With QSGW, we obtain for intermetallic SrMg₂Bi₂ [I4/mmm, no. 139] (-1% (001) biaxial strain) a calculated smallest direct gap of 0.800 eV.
With r2SCAN, we obtain for Ga₂GeTe [I-42d, no. 122] (+3% (001) biaxial strain) a lowest ω_opt(Γ) (< 0 if imaginary) of 62.82 1/cm.
Calculations on ordered Ga₀.₅Al₀.₅N [P4/nmm, no. 129] (sheared by +4.5% between the [110] and [001] axes) with PBEsol yield a lowest ω_opt(Γ) (< 0 if imaginary) of 155.3 1/cm, a directionally averaged lattice thermal conductivity κL at 300 K of 16.42 W m⁻¹ K⁻¹, a lattice thermal conductivity perpendicular to the c axis at 300 K of 18.69 W m⁻¹ K⁻¹, a κL along the c axis at 300 K of 11.88 W m⁻¹ K⁻¹ and an average κL at 300 K (isotopically pure) of 16.49 W m⁻¹ K⁻¹.
Calculations on Cr2O3 [R-3c] with PBEsol (remark: not the ground state; without LO-TO splitting) yield a highest-frequency Γ mode without LO–TO splitting of 601 1/cm.
With PBEsol, we obtain for cesium potassium cobalt selenide (Cs₂KCo₃Se₆) [C2/m, no. 12] a lowest ω_opt(Γ) (< 0 if imaginary) of 48.38 1/cm.
Calculations on Bi₂GeSb₂Te₇ [P-3m1, no. 164] with r²SCAN+rVV10 yield a hole effective mass mh* harmonically averaged over directions of 0.122 m_e.
Calculations on mercury lead sulfide (HgPbS₂) [Cm, no. 8] with PBEsol (remark: doubtful) yield an average high-frequency dielectric constant of 8.903 and a polarization-averaged long-wavelength refractive index of 2.984.
With SevenNet-l3i5 (machine-learned potential), we obtain for zincblende Si₀.₅Ge₀.₅ [F-43m, no. 216] (remark: without LO-TO splitting) a highest-frequency Γ mode without LO–TO splitting of 337 1/cm. As measured, Si0.5Ge0.5 (diamond-type random alloy, Fd-3m) has a highest zone-centre phonon of 490 cm⁻¹ (film, 300 K, Raman scattering).